First-principles data

Ta2WMo2 (space group I4mm) (-0.75% biaxial strain in the (001) plane) was studied in PBEsol, where its density of states within about 0.2 eV of the Fermi level equals 0.496 states/eV per atom, its energy relative to the unstrained cell equals 3.206 meV/atom and its mean in-plane stress, positive in tension equals -3.744 GPa.
rhombohedral Sc2InGaO6 (space group R3) (R3-ordered, unlike-pair fraction 12%) was studied in PW91 (remark: doubtful: it includes the strain energy of another functional's geometry), where its energy relative to the R3 order with 100% unlike pairs equals -9.235 meV/atom.
Ti3PtSi4 (space group Pm) was studied in PBE, where its density of states within about 0.2 eV of the Fermi level equals 0.633 states/eV per atom.
rhombohedral MgMnO3 (space group R-3) was studied in r²SCAN (remark: doubtful: it includes the strain energy of another functional's geometry), where its energy of formation equals -2.48 eV/atom.
orthorhombic Ba2ScNbO6 (space group Pmm2) (biaxially strained by +2.4% in the (010) plane) was studied in r²SCAN, where its volume equals 14.6 Å³/atom.
CdMg4O5 (space group I-4m2) (+1.6% biaxial strain in the (001) plane) was studied in r²SCAN (remark: doubtful), where its hole mass (harmonic mean over directions) equals 1.660 m_e.
Within PBEsol, orthorhombic KNbO3 (space group Amm2) (biaxially strained by -1% in the (100) plane) is found to have a longest distance from Nb to its first shell of neighbours of 2.091 Å and a strain normal to the (100) plane of 0.481 %.
Within r2SCAN+rVV10, orthorhombic SiSe2 (space group Ibam) (biaxially strained by +0.75% in the (001) plane) is found to have a mean electron mass of 0.68 m_e.
Within PBE, orthorhombic TmFePd3C (space group Pnma) is found to have a volume of 15.0 Å³/atom.
Within PBE+D3(BJ), an atomically thin sheet of SnS2 (biaxially strained in plane by +1.5%) (remark: without LO-TO splitting) is found to have a top optical phonon of 349 cm-1.
Within PBEsol, In2AlP2Sb (space group Imm2) (-3% biaxial strain in the (001) plane, other dimensions held) is found to have a mean distance to the nearest neighbour of 2.472 Å, a shortest distance from Al to its first shell of neighbours of 2.377 Å and a longest distance from Al to its first shell of neighbours of 2.571 Å.
Within SevenNet-l3i5 (machine-learned potential), MnCd4S5 (space group P3m1) is found to have a lowest optical phonon at the zone centre (negative if imaginary) of 15.79 cm⁻¹.
AlB2N2P (space group P3m1) was studied in revTPSS, where its hole mass (harmonic mean over directions) equals 0.364 m_e.
Within EAM (force field), tetragonal Zr2PdNi (space group P4/mmm) (remark: doubtful: it relaxed to a cell whose proportions differ from the given one's by over 8%; without LO-TO splitting) is found to have a top optical phonon of 220 cm-1.
Within optB88-vdW, rhombohedral AgSbSn2O6 (space group R3) (remark: doubtful: it relaxed to a cell whose proportions differ from the given one's by over 8%) is found to have a mean electron mass of 0.41 m_e.
BaCaHf2O6 (space group P4/mmm) (at 5 GPa) was studied in PET-OMat-S (machine-learned potential), where its volume equals 13.9 Å³/atom.
Within PBEsol, tetragonal GeBiGaS4 (space group I-4m2) (at 1 GPa) is found to have a volume of 21.5 Å³/atom.
trigonal ordered MoSe1.5Te0.5 (space group P3m1) was studied in PET-OMat-S+D3(BJ) (machine-learned potential), where its volume equals 20.8 Å³/atom.
Within PET-OMat-S+D3(BJ) (machine-learned potential), tetragonal In2AlPAs2 (space group I-4m2) (using the In2GaPAs2 cell parameters) is found to have an elastic constant C44 of 40.71 GPa, a Poisson's ratio (Hill average) of 0.289, a longitudinal speed of sound in a polycrystal of 4.642 km/s, a transverse speed of sound in a polycrystal of 2.529 km/s and an elastic Debye temperature of 284.8 K.
Within PBEsol, monoclinic MgAl2S2Se2 (space group C2) (using the MgGa2S2Se2 cell parameters) is found to have a mean distance to the nearest neighbour of 2.331 Å and a mean distance from the Al site to its 4 nearest neighbours of 2.332 Å.
Within r²SCAN, InVP2Br2 (space group Pm) (remark: doubtful: it includes the strain energy of another functional's geometry) is found to have an energy of formation of -0.35 eV/atom.
Within PBEsol, triclinic ScGaGeSiO7 (space group P1) (biaxially strained by -1% in the (001) plane) is found to have a lowest optical phonon at the zone centre (negative if imaginary) of 121.0 cm⁻¹, a mean electronic relative permittivity of 3.745 and a long-wavelength refractive index (mean over directions) of 1.935.
alpha-quartz SiO2 (biaxially strained by -1% in the (0001) plane) was studied in PBEsol, where its energy relative to the unstrained cell equals 0.781 meV/atom and its mean in-plane stress, positive in tension equals -0.823 GPa.
Within PBE, an atomically thin sheet of HfPtSe2Te2 (remark: doubtful) is found to have an ionization energy of 4.98 eV.
Within rev-vdW-DF2+U, tetragonal KNaNiF4 (space group I4mm) is found to have a largest spin moment on one atom of 1.844 μB.
Within PBE, ScRu (space group Pm-3m) (on the lattice of ScPt) is found to have a mean distance to the nearest neighbour of 2.861 Å and a mean distance from the Ru site to its 8 nearest neighbours of 2.861 Å.
romarchite (SnO) was studied in LDA, where its density of states within about 0.2 eV of the Fermi level equals 0.057 states/eV per atom.
monoclinic PbMgSSe (space group Pm) was studied in rev-vdW-DF2, where its calculated band gap equals 0.00 eV.
Within PET-OMat-S (machine-learned potential), 10H-ZnS (-1.5% [11-20] uniaxial strain) is found to have a volume of 20.1 Å³/atom. In experiments on unstrained ZnS (10-layer polytype, P63mc), the volume is 19.76 Å³/atom (diffraction).
monoclinic SrCuOS (space group Pm) (-2% [100] uniaxial strain) was studied in RPBE, where its density of states within about 0.2 eV of the Fermi level equals 0.370 states/eV per atom.
Within SevenNet-l3i5 (machine-learned potential), T2-Mo5B2Si is found to have an energy of formation of -0.44 eV/atom.
Within r²SCAN, Ba4SbNbS8 (space group C2/m) (remark: doubtful) is found to have a density of states within about 0.4 eV of the Fermi level of 0.190 states/eV per atom.